First-principles data

La3Pd2Cu3 (10-10) surface (space group No. 189) / r²SCAN / electron work function 2.9 eV
germanium ditelluride (01-12) surface (space group No. 164) / r2SCAN+rVV10 / electron work function 5.2 eV
AlHf3N2 (10-12) surface (space group No. 194) / r²SCAN / electron work function 3.5 eV
HfZrZn2 (211) surface (space group No. 225) / r²SCAN / electron work function 3.9 eV
ScZr2Ni (021) surface (space group No. 63), ISPIN = 1 / r²SCAN / electron work function 3.2 eV
HfTi2Ge (space group Cmcm), (001) surface / r2SCAN+rVV10 / electron work function 3.9 eV
Mg2Ag5Sn (201) surface (space group No. 55) / r²SCAN / electron work function 4.3 eV
La3HgO2 (space group Immm), (010) surface / r²SCAN / electron work function 2.5 eV
Nb2AlB6 (0001) surface (space group No. 191) / r²SCAN / electron work function 4.8 eV
ZrNbGe (001) surface (space group No. 62) / r²SCAN / electron work function 3.9 eV
Sc5Ga2Sb (011) surface (space group No. 63) / r2SCAN+rVV10 / electron work function 3.5 eV
Hf2Nb2C3 (space group R-3m), (10-14) surface / GGA-PBEsol / electron work function 3.4 eV
Ta2WB2 (301) surface (space group No. 127) / r²SCAN / electron work function 4.3 eV
Sm2ErGa2 (211) surface (space group No. 127) / r²SCAN / electron work function 3.3 eV
Fe6GaAl5 (110) surface (space group No. 65) / r²SCAN / electron work function 4.2 eV
Ta2Nb5W5 (311) surface (space group No. 12) / r²SCAN / electron work function 4.7 eV
Sc3Rh2Ga9 (123) surface (space group No. 71) / r²SCAN / electron work function 4.3 eV
Sc6Ni2Ge (110) surface (space group No. 71), ISPIN = 1 / r²SCAN / electron work function 3.7 eV
stannic selenide (211) surface (space group No. 140) / r2SCAN+rVV10 / electron work function 5.2 eV [measured: SnSe2 (1T (CdI2-type), P-3m1): work function 5.35 eV (film, (001) face, UPS)]
Ba3PdSb2 (101) surface (space group No. 62) / r2SCAN+rVV10 / electron work function 2.2 eV
Ca2Au3 (101) surface (space group No. 71) / r²SCAN / electron work function 3.0 eV
V5Ge3 (100) surface (space group No. 140) / r2SCAN+rVV10 / electron work function 3.6 eV
BiSc8S4 (110) surface (space group No. 87) / r2SCAN+rVV10 / electron work function 3.1 eV
CaAg2Al3 (20-21) surface (space group No. 191) / r²SCAN / electron work function 3.9 eV
FeNi2 (space group Immm), (110) surface / r²SCAN / electron work function 5.0 eV
Fe2Al (01-11) surface (space group No. 164) / r²SCAN / electron work function 4.7 eV
SrLaPt (201) surface (space group No. 62) / r2SCAN+rVV10 / electron work function 2.6 eV
alpha-domeykite (copper(I) arsenide), (100) slab / GGA-PBEsol / electron work function 4.8 eV
BaPt (10-12) surface (space group No. 194) / r²SCAN / electron work function 2.4 eV
A15 Ta3Sn (210) surface / r2SCAN+rVV10 / electron work function 4.4 eV
Hf5Si3N (11-22) surface (space group No. 193) / r²SCAN / electron work function 3.8 eV
Pd15P2 (21-31) surface (space group No. 148) / r2SCAN+rVV10 / electron work function 4.9 eV